First-principles data

Within DFT-r2SCAN, sodium scandium manganese chloride (NaScMnCl6) in P312 (remark: without LO-TO splitting) is found to have a highest-frequency Γ mode without LO–TO splitting of 307 cm-1.
Within DFT-PBEsol, Li3Tl intermetallic in Fm-3m (at 1.5 gigapascals) (remark: without LO-TO splitting) is found to have a highest-frequency Γ mode without LO–TO splitting of 369 cm-1.
Measurements on AuCN (P6mm) find a highest zone-centre phonon of 2236 cm⁻¹ (powder, infrared spectroscopy). aurous cyanide (AuCN) in R3m was studied in r2SCAN+D3(BJ) (remark: without LO-TO splitting), where its highest-frequency Γ mode without LO–TO splitting equals 2243 cm-1.
Pb2Mg2S3Se in R-3m (on the lattice of Pb2Cd2S3Se) was studied in DFT-PBEsol (remark: without LO-TO splitting), where its highest-frequency Γ mode without LO–TO splitting equals 303 cm-1.